Calculations on cubic Cr6GaPb in Pm-3 with DFT-PBE yield a volume of 13 Å³/atom. With MACE-MPA-0+D3(BJ) (machine-learned potential), we obtain for monoclinic Sr2BiTaO6 in P21/c a volume of 15 Å³/atom. With DFT-PBEsol, we obtain for orthorhombic InGa2Al2Sb5 in Imm2 a volume of 30 Å³/atom. Calculations on trigonal HfTe2 in P-3m1 (biaxially strained by +2% in the (0001) plane) with PBE+rVV10L yield a volume of 31 Å³/atom. Calculations on hexagonal Ni7Al2Ge2 in P-6m2 with PET-OMat-S (machine-learned potential) yield a volume of 12 Å³/atom. Calculations on cubic W in Im-3m with EAM (force field) yield a volume of 16 Å³/atom. In the lab, W (Im-3m) shows a volume of 15.85 Å³/atom (diffraction). Calculations on trigonal Mg4SnSiO8 in P3m1 (+0.5% uniaxial deformation along [0001]) with DFT (LDA) yield a volume of 11 Å³/atom. Calculations on tetragonal Sr2HfSnO6 in I4/m with DFT-PBEsol yield a volume of 13 Å³/atom. Calculations on hexagonal CoSi in P63/mmc with DFT-PBEsol yield a volume of 12 Å³/atom. Calculations on orthorhombic Hf2GeSiO8 in Cmm2 with DFT-PBE yield a volume of 11 Å³/atom. Calculations on tetragonal LiNbO3 in P4/mbm with DFT (LDA) yield a volume of 11 Å³/atom. When LiNbO3 (R3c) is measured, the volume is 10.63 Å³/atom (293 K, diffraction). Calculations on tetragonal Hg2PbP2 in P-4m2 with DFT-PBE yield a volume of 24 Å³/atom. Calculations on rhombohedral In2NAs in R3m (biaxially strained by -0.8% in the (0001) plane) with MACE-MPA-0 (machine-learned potential) yield a volume of 22 Å³/atom. With MACE-MPA-0 (machine-learned potential), we obtain for rhombohedral LaYAl2O6 in R32 (biaxially strained by +1.6% in the (0001) plane) a volume of 11 Å³/atom. With PET-MAD-S 1.6+D3(BJ) (machine-learned potential), we obtain for tetragonal ZnSe in P4/nmm (biaxially strained by +1.5% in the (001) plane) a volume of 22 Å³/atom. When unstrained ZnSe (F-43m) is measured, the volume is 22.55 Å³/atom (diffraction). Calculations on orthorhombic SiC in Amm2 (biaxially strained by +3% in the (001) plane) with non-SCC DFTB (tight binding) yield a volume of 12 Å³/atom. In the lab, unstrained SiC (R3m) shows a volume of 10.36 Å³/atom (diffraction). Calculations on rhombohedral Li3SI in R3 with r²SCAN+D4 yield a volume of 21 Å³/atom. With DFT-PBE, we obtain for tetragonal TeS2 in P43212 a volume of 28 Å³/atom. With DFT-PBEsol, we obtain for rhombohedral Sc2BiAlO6 in R3 (-2% uniaxial deformation along [0001]) a volume of 12 Å³/atom. Calculations on tetragonal SrNiSnH in P4/nmm (biaxially strained by +2.4% in the (100) plane) with DFT (LDA) yield a volume of 19 Å³/atom. Calculations on triclinic Si3GeN4SeO in P1 (P1 configuration, 38% heteroatomic pairs) with MACE-MPA-0 (machine-learned potential) yield a volume of 14 Å³/atom. With DFT-PBE, we obtain for NaNbN2 in R-3m (+2% uniaxial strain along [1-100]) a volume of 12 Å³/atom. Calculations on tetragonal Pb2HfTiO6 in P4mm (biaxially strained by -1% in the (001) plane) with DFT-PBE yield a volume of 14 Å³/atom. With DFT-PBEsol, we obtain for cubic SrHfO3 a volume of 14 Å³/atom.